Calculated properties

OFR2 run on Pd5Au2Cu [I4/mmm, #139], Pt substitutional on Au, Pt doping level: 25% (remark: doubtful: the k-mesh, or the interpolation on it, may be too coarse) finished: density of electronic states g(E) within roughly 0.4 eV on either side of the Fermi level = 1.105 states/eV per atom
HSE06 run on NiSiP2 [P3m1, #156], Ge substitutional on Si, 1 out of 9 (remark: doubtful: this method may have relaxed the cell to another structure than the given one) finished: density of electronic states g(E) within roughly 0.4 eV on either side of the Fermi level = 0.196 states/eV per atom
r²SCAN run on CsRbCa2Bi2 [P4mm, #99] finished: compression modulus = 17 GPa
SevenNet-0 (machine-learned potential) run on ScPd2AgGa2 [P-3m1, #164], neutral missing Pd atom, 36 atoms per supercell, pure elements as reference finished: energy of formation = 1.44 eV
PBEsol run on SrCuBi [R3m], Ag substituting for Cu (7-fold site), 1 in 8 finished: density of electronic states g(E) within roughly 0.4 eV on either side of the Fermi level = 0.218 states/eV per atom
LAK run on AgAl5 [P3m1, #156], Cd substitutional on Al (site 6 of 10), 1 out of 40 finished: density of electronic states g(E) within roughly 0.4 eV on either side of the Fermi level = 0.334 states/eV per atom
PBEsol run on VCo5Cu2 [I4/mmm, #139] (remark: doubtful) finished: average volume per atom = 10.7 Å3/atom
PBEsol run on Rb2KMnF6 [I4/m, #87], neutral missing F atom (4-fold site), supercell of 30 atoms finished: net spin magnetization integrated over the cell = 13 Bohr magnetons, largest on-site spin moment = 3.961 Bohr magnetons
PBEsol run on WVO4 [I41md] finished: calculated band gap Eg = 0.00 eV
r²SCAN run on Ag2SnSe3 [Imm2], (010) surface, 12.6 Å film finished: average nearest-neighbour interatomic distance = 2.546 Å, film thickness t from the outermost nuclear positions = 10.78 Å, minimum interatomic distance = 2.490 Å
HSE06+D3 run on Sc8Se6TeS5 [P2/m, #10] finished: mixing energy relative to Sc4Se3Te3 and Sc4Se3S3 in the R-3m structure = 18.19 meV/atom
PET-OMat-S (machine-learned potential) run on 1T-TiS2, Ca substitutional on Ti, 1 out of 9 (remark: doubtful: it includes the strain energy of another functional's geometry) finished: energy of substitution = 1.94 eV
PBEsol run on CuSe [Cmcm], I substituting for Se (4-fold site), 1 in 18 finished: density of electronic states g(E) within roughly 0.4 eV on either side of the Fermi level = 0.380 states/eV per atom
vdW-DF3-opt2 run on W2N3 [P63/mmc, #194] finished: average volume per atom = 11.2 Å3/atom
PBEsol run on Heusler FeCo2Ga, Ge substitutional on Fe, 1 out of 8 finished: energy of substitution = -0.04 eV
MACE-MPA-0 (machine-learned potential) run on Fe4TiSi3 [P4/mmm, #123], N substitutional on Si (site 3 of 3), 1 out of 12 finished: energy of substitution = 2.63 eV
PBEsol run on Rh2Ni [P-3m1] finished: stiffness matrix element C13 = 142.5 GPa, stiffness matrix element C33 = 483.9 GPa, stiffness matrix element C44 = 129.5 GPa, largest on-site spin moment = 0.568 Bohr magnetons, Voigt-Reuss-Hill Poisson ratio ν_VRH = 0.270, longitudinal wave velocity of the polycrystalline aggregate = 6.286 km s⁻¹
LDA run on Ag5Al3, (100)-cut slab, ~9 Å thick ({103} of the parent tetragonal lattice) finished: density of electronic states g(E) within roughly 0.2 eV on either side of the Fermi level = 0.335 states/eV per atom
HSE06 run on hexagonal LiO [P63/mmc, #194], Hf substitutional on Li (site 2 of 2), 1 out of 16 finished: calculated largest energy gap near the Fermi level = 2.766 eV, calculated ε(lowest unoccupied) − ε(highest occupied) = 1.546 eV, net spin magnetization integrated over the cell = 3 Bohr magnetons, largest on-site spin moment = 0.436 Bohr magnetons [observed: undoped LiO (P63/mmc): optical gap = 3.0 eV (powder, 295 K, UV/Vis diffuse reflectance)]
PBEsol run on VNi14Ga [P4/mmm] finished: density of electronic states g(E) within roughly 0.4 eV on either side of the Fermi level = 1.381 states/eV per atom, spin polarization P close to the Fermi level = -35.40 %, largest on-site spin moment = 0.648 Bohr magnetons
PBEsol run on SnSi3C2Ge2 [P3m1, #156], Al substitutional on Si (next to 3 C and 1 Ge), 1 out of 12 finished: energy of substitution = -1.34 eV
HISS run on LaSb2 [P21/c, #14], (010) facet, 7.3 Å thick layer (remark: doubtful: it includes the strain energy of another functional's geometry) finished: surface energy γ = 0.70 J/m²
SG4 run on ZnCdAc4O8 [Cmmm, #65] finished: average volume per atom = 15.5 Å3/atom
r2SCAN+SOC run on Pt2Al3 [P-3m1, #164], Hf substitutional on Al (6-fold site), 1 out of 18 finished: density of electronic states g(E) within roughly 0.4 eV on either side of the Fermi level = 0.208 states/eV per atom